## ordered Ge1.5Si1.5N4 (P-6, #174), -0.8% (0001) biaxial strain
HSE06@PBE results
calculated VBM–CBM gap: 4.89 eV

## niobium tungsten oxide (Nb3WO8) (Cmmm, #65)
optB86b-vdW results
mean density of states in a window of roughly ±0.4 eV centred on EF: 0.468 states/eV per atom

## epsilon-FeSi, +1% (111) biaxial strain
PBEsol results
lattice parameter a: 4.444 Å
density ρ: 6.353 g cm⁻³
avg. NN distance rNN: 2.277 Å
shortest center-to-vertex distance in the Fe coordination polyhedron: 2.260 Å
longest Fe bond length in the first coordination shell: 2.742 Å
out-of-plane strain ε⊥ for the (111) orientation: -0.558 %
expt.: unstrained FeSi (P213): density = 6.1 g/cm³; unstrained FeSi (cubic, P213): a = 4.49 Å

## ordered Ba0.5Ca0.5TiO3 (P4/mmm, #123), uniaxially strained by +2% along [001]
PBE results
remark: doubtful
harmonic mean of the directional hole effective masses: 1.242 mₑ

## chromium selenide (Cr3Se4) (C2/m, #12), ↑↓↑↓ spin stacking of (010) planes
LDA results
net magnetic moment μ: 0.00 μ_B/atom

## lanthanum chromium oxide (La2CrO6) (I-42m, #121)
MACE-MPA-0 (machine-learned potential) results
cell volume per atom: 16.2 Å3/atom
expt.: La2CrO6 (C2/c): volume = 14.26 Å³/atom (diffraction)

## AlB5As6 (P-62m)
GFN1-xTB (tight binding) results
lowest zone-centre optic mode frequency (negative when imaginary): -290.9 cm-1

## zirconium niobium hafnium silicide (ZrNbHf2Si4) (Pmmm, #47)
PBEsol results
cell volume per atom: 16.7 Å3/atom